DFT (LDA) run on Pt2CuAl intermetallic in P4/mmm finished: lattice constant a = 3.925 Å, lattice constant c = 3.474 Å
HSE06+D3(BJ) run on SnGeSb4Te8 in Cm (remark: doubtful: the step to a band edge, which was taken from another method's bands, may not hold here) finished: calculated band gap = 0.26 eV
DFT-PBE run on magnesium zinc oxide MgZnO2 in R-3m finished: calculated smallest direct gap = 2.996 eV; vs experiment: MgZnO2 (alloy, P63mc): band gap 4.5 eV (film)
DFT-HSE06 run on Sb2SeTe2 in R-3m, sheet, 1 layer (remark: doubtful) finished: electron affinity = 3.96 eV